{"compound": "Nb4CN3", "space_group": "Pmm2, No. 25", "method": "DFT (PBE)", "cell volume per atom [Å³/atom]": 10.8}
{"compound": "HfZrCN", "space_group": "P4/mmm, No. 123", "method": "r2SCAN meta-GGA", "cell volume per atom [Å³/atom]": 12.3}
{"compound": "Fe2CoNi", "space_group": "P4/mmm, No. 123", "method": "DFT (PBE)", "cell volume per atom [Å³/atom]": 11.5}
{"compound": "GeHfCSn", "space_group": "R3m, No. 160", "method": "rev-vdW-DF2", "cell volume per atom [Å³/atom]": 20.9}
{"compound": "Zn2SnO4 (zinc orthostannate)", "space_group": "Pbam, No. 55", "system": "(001) biaxial strain, ε = -0.5%", "method": "rigid-ion Morse (force field)", "cell volume per atom [Å³/atom]": 11.3}
{"compound": "ordered GeS0.5Se0.5", "space_group": "Amm2, No. 38", "method": "rev-vdW-DF2", "cell volume per atom [Å³/atom]": 21.5}
{"compound": "beta-silicon nitride", "method": "DFT-LDA", "cell volume per atom [Å³/atom]": 10.3, "expt.": "volume 10.39 Å³/atom (200 K, diffraction)"}
{"compound": "fluorite-type AuIn2", "system": "(001) biaxial strain, ε = -0.5%", "method": "PBEsol+D3(BJ)", "cell volume per atom [Å³/atom]": 22.3, "expt.": "unstrained AuIn2 (Fm-3m): volume 22.91 Å³/atom (diffraction)"}
{"compound": "PtHg4", "space_group": "Im-3m", "method": "r2SCAN meta-GGA", "cell volume per atom [Å³/atom]": 25.1, "expt.": "volume 23.83 Å³/atom (diffraction)"}
{"compound": "ordered SrHf0.5Ti0.5O3", "space_group": "I4/m, No. 87", "method": "vdW-DF2", "cell volume per atom [Å³/atom]": 13.6}
{"compound": "ScB3N4", "space_group": "C2/m, No. 12", "method": "rev-vdW-DF2", "cell volume per atom [Å³/atom]": 8.7}
{"compound": "PbPd3Se4", "space_group": "Pmmm, No. 47", "method": "MACE-MPA-0 (machine-learned potential)", "cell volume per atom [Å³/atom]": 25.6}